rock-salt AlN, +1.5% [001] uniaxial strain, lateral dimensions fixed | TASK | calculated smallest direct gap 7.349 eV [lab value: AlN (F-43m): smallest direct gap 5.93 eV (film, spectroscopic ellipsometry)]
orthorhombic GaB2N2As (Fmm2) | TASK | electron effective mass 0.36 m_e
monoclinic MnAu6Ag2 (C2/m), +2.4% biaxial strain parallel to (100), zero out-of-plane strain | LDA | magnetic moment 0.48 μB/atom
Hf3FeIr2 (P4/mmm), -1.2% biaxial strain in the (001) plane | PBEsol | spin polarisation near the Fermi level 20.89 % | largest spin moment on one atom 1.052 μB | energy relative to the unstrained cell 4.068 meV/atom | mean in-plane stress, positive in tension -2.467 GPa
BeO (P42/mnm) | SCAN | volume 7.1 Å³/atom [lab value: volume 6.97 Å³/atom (diffraction)]
tetragonal ordered In0.5Al0.5P0.5Sb0.5 (P-4m2), lattice fixed to that of InGaPSb | PBEsol | shear modulus (Hill average) 29.38 GPa | Young's modulus (Hill average) 75.95 GPa | elastic constant C11 108.9 GPa | elastic constant C12 28.09 GPa | elastic constant C13 47.13 GPa
BaPbNCl (Pmm2) | LDA | density of states within about 0.2 eV of the Fermi level 0.277 states/eV per atom | mean Fermi velocity 4.154 10⁵ m/s
monoclinic PbHg4S3Se2 (C2/m), lattice fixed to that of PbCd4S3Se2 | PBEsol | density of states within about 0.2 eV of the Fermi level 0.181 states/eV per atom
trigonal PbMn2F6 (P-31m), lattice fixed to that of PbCo2F6 | HSE06 | largest spin moment on one atom 4.628 μB
tetragonal Zr3Sn (I-4) | BEEF-vdW | volume 23.6 Å³/atom [lab value: Zr3Sn (Pm-3n): volume 22.31 Å³/atom (diffraction)]
orthorhombic Ca2PtO4 (Cmmm) | MACE-MPA-0 (machine-learned potential) | bulk modulus 97 GPa
Sc5MnPd4 (P4/mmm), spins alternating (100) planes | r2SCAN (remark: doubtful) | largest spin moment on one atom 4.026 μB | energy relative to the ferromagnetic start -9.01 meV per Mn atom
triclinic C22H24S2 (P-1), at a pressure of 2 GPa | r2SCAN (remark: doubtful) | hole mass (harmonic mean over directions) 2.302 m_e
monoclinic CsPH (C2/m) | r2SCAN | hole mass (harmonic mean over directions) 0.620 m_e | shear modulus (Hill average) 6.06 GPa | Young's modulus (Hill average) 15.51 GPa | Poisson's ratio (Hill average) 0.280 | longitudinal speed of sound in a polycrystal 2.452 km/s
SrNbF6 (Fm-3m) | WC (remark: doubtful: the average over energy may be far from the value at the Fermi level itself, and can even change the other way) | density of states within about 0.2 eV of the Fermi level 1.782 states/eV per atom
cubic Ru3GaC (Pm-3m), lattice fixed to that of Co3GaC | HSE06 | density of states within about 0.2 eV of the Fermi level 0.393 states/eV per atom | shear modulus (Hill average) 324.8 GPa | Young's modulus (Hill average) 850.9 GPa | elastic constant C11 1380 GPa | elastic constant C12 429.9 GPa | elastic constant C44 250.7 GPa
tetragonal MgCoNi2B (P4/mmm) | HSE06 | lowest optical phonon at the zone centre (negative if imaginary) 118.8 cm⁻¹
tetragonal Cu4RuAl5 (P4/mmm) | r2SCAN | calculated band gap 0.00 eV
Y4GeBiSe2 (Imma), -2% biaxial strain in the (001) plane | PET-MAD-S 1.6 (machine-learned potential) | volume 25.6 Å³/atom
tetragonal V2B (I4/mcm) | LAK (remark: doubtful: it includes the strain energy of another functional's geometry) | formation energy -0.59 eV/atom
SnGeC4 (Cm) | r2SCAN | volume 12.0 Å³/atom
tetragonal LaRhAuGa2 (P4/nmm) | HSEsol | calculated band gap 0.00 eV
wurtzite InSb | BLYP | calculated band gap 0.00 eV [lab value: InSb (cubic, F-43m): band gap 0.18 eV (300 K)]
SrCd2As2 (P-3m1), -0.8% uniaxial strain along [0001] | SevenNet-0 (machine-learned potential) (remark: without LO-TO splitting) | highest zone-center phonon 150 cm-1
cubic Sr2RuAlO6 (Fm-3m), +2% biaxial strain parallel to (001) | r2SCAN (remark: not the ground state) | volume 11.7 Å³/atom
BaZrN2 (R-3m), -1.6% biaxial strain in the (10-10) plane | r2SCAN | lattice constant a 3.426 Å | lattice constant c 18.61 Å | density 6.844 g/cm³ | mean distance to the nearest neighbour 2.391 Å | shortest distance from N to its first shell of neighbours 2.267 Å | longest distance from N to its first shell of neighbours 2.304 Å
CaGeSe2 (Fd-3m) | PBEsol | lowest optical phonon at the zone centre (negative if imaginary) 61.93 cm⁻¹ | onset of strong absorption (10 per μm) 2.303 eV | reflectance at 589 nm 38.58 % | refractive index at 589 nm 4.250 | extinction coefficient at 589 nm 0.339 | refractive index at 193 nm 0.549
monoclinic ordered Al0.5In0.5B4P3Sb2 (Pm), +2% uniaxial deformation along [010] | HSE06 | calculated band gap 0.82 eV
orthorhombic NbMoAuAl5 (Pmm2) | WC | volume 15.6 Å³/atom
Ti3Se4 (C2/m), +1.2% shear strain between [010] and [001] | PBEsol | mean distance to the nearest neighbour 2.537 Å | shortest distance from Se to its first shell of neighbours 2.515 Å | longest distance from Se to its first shell of neighbours 2.716 Å
tetragonal MgScRhPt (P-42m) | PBEsol | formation energy -0.91 eV/atom
LaPtAuIn2 (P4/nmm) | PET-OMat-S (machine-learned potential) | formation energy -0.68 eV/atom